* In2Se5S [P1], -1% uniaxial strain along [001]: DD-r2SCANH theoretical band gap 1.58 eV
* wolframite-type gallium tantalate, -2.4% biaxial strain in the (001) plane: B3LYP theoretical band gap 5.38 eV [experimental value: unstrained GaTaO4 (P2/c): band gap 4.61 eV (powder, diffuse reflectance)]
* orthorhombic copper germanium selenide, +1% biaxial strain in the (001) plane: r2SCAN theoretical band gap 0.00 eV [experimental value: unstrained Cu2GeSe3 (Imm2): band gap 0.78 eV]
* rhombohedral Ge₅Si₃ [R3m, #160], -1.2% uniaxial strain along [11-20]: TPSS theoretical band gap 0.41 eV
* rhombohedral Ca₂AsI [R3m, #160]: r2SCAN theoretical band gap 1.95 eV
* rhombohedral potassium dichloroiodate [R3̄m, #166]: r2SCAN theoretical band gap 2.42 eV
* rhombohedral RbZn₂BO₃Cl₂ [R32, #155], at 6 GPa: HSE06 theoretical band gap 5.64 eV [experimental value: RbZn2BO3Cl2 (R32) at ambient pressure: optical gap 6.25 eV (UV absorption edge)]
* trigonal InAl₃NAs₃ [P3m1, #156]: r2SCAN theoretical band gap 0.00 eV
* tetragonal Hf₂Ge [I4/mcm, #140], -3% biaxial strain in the (001) plane, other dimensions held: HISS theoretical band gap 0.00 eV [experimental value: unstrained Hf2Ge (I4/mcm): band gap 0 eV (metallic, no gap)]
* rhombohedral InGa₃PAs₃ [R3m, #160], +2% uniaxial strain along [1-100]: r2SCAN theoretical band gap 0.35 eV
* triclinic In₃Ga₃N₂P₂As₂ [P1, #1]: HSE06 theoretical band gap 0.00 eV
* KCl2 [I4/mmm]: RS-DDH+SOC theoretical band gap 5.06 eV
* Nowotny–Juza lithium zinc arsenide, +2% uniaxial strain along [110]: LDA theoretical band gap 0.43 eV [experimental value: unstrained LiZnAs (F-43m): band gap 1.51 eV]
* tetragonal CuAg₃Zn₄ [P4/mmm, #123]: HSE06 theoretical band gap 0.00 eV
* orthorhombic ZrGeS₃Se [Cmc2₁, #36]: HSE06+D3(BJ) theoretical band gap 1.14 eV
* trigonal MgCd₃S₃Se [P3m1, #156], +1.2% biaxial strain in the (0001) plane: TASK theoretical band gap 2.63 eV